When lithium zinc germanide (Li2ZnGe3) in Pna2_1, no. 33 (compare: mixture) is calculated with RPBE, the GGA-RPBE atomic volume is 18.13 A^3/atom and the formation energy computed using the RPBE functional is -0.183 eV atom⁻¹.

When sodium tantalum telluride (Na3TaTe4) in I-43m, no. 217 (compare: mixture) is calculated with RPBE, the GGA-RPBE atomic volume is 35.03 A^3/atom and the formation energy computed using the RPBE functional is -0.633 eV atom⁻¹.

When lanthanum ruthenium phosphide (LaRu2P2) in I4/mmm, no. 139 (compare: elements) is calculated with RPBE, the GGA-RPBE atomic volume is 18.19 A^3/atom and the formation energy computed using the RPBE functional is -1.018 eV atom⁻¹.

We ran RPBE on Heusler Cu2InLu in Fm-3m, no. 225 (compare: mixture) and found that its GGA-RPBE atomic volume is 18.36 A^3/atom and its formation energy computed using the RPBE functional is -0.280 eV atom⁻¹. In the lab, it shows a volume of 17.24 Å³/atom (diffraction).

When scandium chromium carbide (ScCrC2) in P6_3/mmc, no. 194 (compare: elements) is calculated with RPBE, the GGA-RPBE atomic volume is 10.54 A^3/atom, the formation energy computed using the RPBE functional is -0.298 eV atom⁻¹ and the largest atomic magnetic moment calculated with the RPBE functional is 0.00 Bohr magnetons.

When vanadium boride (V2B3) in Cmcm, no. 63 (compare: mixture) is calculated with RPBE, the GGA-RPBE atomic volume is 8.47 A^3/atom and the formation energy computed using the RPBE functional is -0.787 eV atom⁻¹. In the lab, it shows a volume of 8.41 Å³/atom (diffraction) and a formation enthalpy of -345.18 kJ/mol (298 K).

When lead tin telluride (PbSnTe4) in P3m1, no. 156 (compare: mixture) is calculated with RPBE, the GGA-RPBE atomic volume is 38.96 A^3/atom and the formation energy computed using the RPBE functional is -0.087 eV atom⁻¹.

When lithium palladium hydride (LiPdH) in P4/mmm, no. 123 (compare: mixture) is calculated with RPBE, the GGA-RPBE atomic volume is 10.69 A^3/atom and the formation energy computed using the RPBE functional is -0.360 eV atom⁻¹.

We ran RPBE on titanium nickel boride (TiNiB) in Cmcm, no. 63 (compare: mixture) and found that its GGA-RPBE atomic volume is 10.82 A^3/atom and its formation energy computed using the RPBE functional is -0.679 eV atom⁻¹.

We ran RPBE on Li2AuSb in F-43m (compare: mixture) and found that its GGA-RPBE atomic volume is 18.63 A^3/atom and its formation energy computed using the RPBE functional is -0.524 eV atom⁻¹. In the lab, it shows a volume of 16.71 Å³/atom (diffraction).

We ran RPBE on magnesium zirconium germanide (MgZrGe) in Pnma, no. 62 (compare: mixture) and found that its GGA-RPBE atomic volume is 19.64 A^3/atom and its formation energy computed using the RPBE functional is -0.474 eV atom⁻¹.

When NiAs-type RhTe (compare: structure) is calculated with RPBE, the GGA-RPBE atomic volume is 20.77 A^3/atom and the formation energy computed using the RPBE functional is -0.260 eV atom⁻¹. In the lab, it shows a volume of 19.51 Å³/atom (diffraction).

When GePPd2Sr2 in P-6m2, no. 187 (compare: mixture) is calculated with RPBE, the GGA-RPBE atomic volume is 24.55 A^3/atom and the formation energy computed using the RPBE functional is -0.816 eV atom⁻¹.

We ran RPBE on intermetallic NiHg in Pm-3m, no. 221 (compare: mixture) and found that its GGA-RPBE atomic volume is 16.15 A^3/atom and its formation energy computed using the RPBE functional is 0.379 eV atom⁻¹. Experimentally, NiHg (P4/mmm) has a volume of 13.98 Å³/atom (diffraction).

We ran RPBE on BaMo3Te3 in P63/m (compare: mixture) and found that its GGA-RPBE atomic volume is 27.54 A^3/atom and its formation energy computed using the RPBE functional is -0.571 eV atom⁻¹.

We ran RPBE on K2CuAuI4 in Fmm2 (compare: mixture) and found that its GGA-RPBE atomic volume is 61.07 A^3/atom and its formation energy computed using the RPBE functional is -0.830 eV atom⁻¹.

When intermetallic RbKSn4 in F-43m, no. 216 (compare: mixture) is calculated with RPBE, the GGA-RPBE atomic volume is 34.56 A^3/atom and the formation energy computed using the RPBE functional is -0.120 eV atom⁻¹.

When FeNi2P2 in P-4m2 (compare: mixture) is calculated with RPBE, the GGA-RPBE atomic volume is 12.26 A^3/atom and the formation energy computed using the RPBE functional is -0.412 eV atom⁻¹.

We ran RPBE on SrBi in P63/mmc (compare: mixture) and found that its GGA-RPBE atomic volume is 41.99 A^3/atom and its formation energy computed using the RPBE functional is -0.816 eV atom⁻¹.

We ran RPBE on intermetallic SrZn4Al in Cmmm, no. 65 (compare: mixture) and found that its GGA-RPBE atomic volume is 20.07 A^3/atom and its formation energy computed using the RPBE functional is -0.213 eV atom⁻¹.

When intermetallic Li2TmTl5 in P4/mmm, no. 123 (compare: mixture) is calculated with RPBE (remark: 4f levels left out), the GGA-RPBE atomic volume is 25.67 A^3/atom and the formation energy computed using the RPBE functional is -0.133 eV atom⁻¹.

We ran RPBE on magnesium gallium germanide (MgGa3Ge) in P4/nmm, no. 129 (compare: mixture) and found that its GGA-RPBE atomic volume is 20.41 A^3/atom and its formation energy computed using the RPBE functional is -0.010 eV atom⁻¹.

When titanium oxide (Ti3O4) in I4/mmm, no. 139 (compare: mixture) is calculated with RPBE, the GGA-RPBE atomic volume is 10.34 A^3/atom and the formation energy computed using the RPBE functional is -2.562 eV atom⁻¹.

We ran RPBE on intermetallic Li2PtBi in F-43m, no. 216 (compare: mixture) and found that its GGA-RPBE atomic volume is 18.22 A^3/atom and its formation energy computed using the RPBE functional is -0.505 eV atom⁻¹.